Calculated properties

Compound  Symmetry  System  Theory  Remark  Volume [Å³/atom]  lab value
Bi2FeAlO6  R3  +2% biaxial strain in the (0001) plane  GGA-PBEsol  not the ground state  12  -
CoGe2  Cmce, orthorhombic  under an applied pressure of 8 GPa  GGA-PBEsol  -  13  -
IrCu3  Fm-3m, cubic  -  GGA-PBE  -  13  -
Ti5Ge3  P6_3/mcm, hexagonal  -  GGA-PBEsol  -  16  volume 16.06 Å³/atom (diffraction)
alpha-KHF2  I4/mcm  +0.75% uniaxial strain along [100]  GGA-PBE  -  14  unstrained KHF2 (I4/mcm): volume 13.68 Å³/atom (diffraction)
InAuSb2  R3m, rhombohedral  -  RPBE+D3  -  32  -
GdLaRu4Si4  Cmmm, orthorhombic  +0.5% equibiaxial strain in (010)  MACE-MPA-0 (machine-learned potential)  -  18  -
TiNbSe4  P-6m2  -  rev-vdW-DF2  -  21  -
ZrNiSi4  R-3m, rhombohedral  -  GGA-PBE  -  16  -
Mg3S2Se  I-4m2  -  PBE+D4+U  -  23  -
Cd3SeTe2  I-4m2  -  Stillinger-Weber (force field)  -  32  -
Al  Fm-3m  at 8 GPa  SevenNet-l3i5 (machine-learned potential)  -  15  Al (Fm-3m) at ambient pressure: volume 16.41 Å³/atom (diffraction)
HfNbO4  Pmmn, orthorhombic  -  GGA-PBE  -  11  -
SnIn  Imma  -  vdW-DF2  doubtful: it relaxed to a cell whose proportions differ from the given one's by over 8%  34  -
LiCoGa2  Fm-3m, cubic  -  SevenNet-0 (machine-learned potential)  -  13  -
GeSi11  P-4m2, tetragonal  -  PET-OMat-S (machine-learned potential)  -  21  -
NaI  Fm-3m  +1.6% biaxial strain in the (110) plane  GGA-PBEsol  -  33  unstrained NaI (Fm-3m): volume 33.90 Å³/atom (diffraction)
ordered Sn0.5Si0.5O2  I-4m2, tetragonal  -  rigid-ion Morse (force field)  -  11  -
Sr2Pt5Cd5  P-6m2  -  GGA-PBE  -  22  -
Zr2CN  P4/mmm  +1.5% uniaxial strain along [001]  MACE-MPA-0 (machine-learned potential)  -  13  -
Zr4ZnPbC2  P-6m2, hexagonal  -  MACE-MPA-0 (machine-learned potential)  -  18  -
InB2N3  P3m1  -  rev-vdW-DF2  -  11  -
ordered Cs0.5Rb0.5  P4/mmm, tetragonal  +1% equibiaxial strain in (100)  GGA-PBE  -  105  -
Si5C3Ge2  R3m, rhombohedral  -  DFT-LDA  -  14  -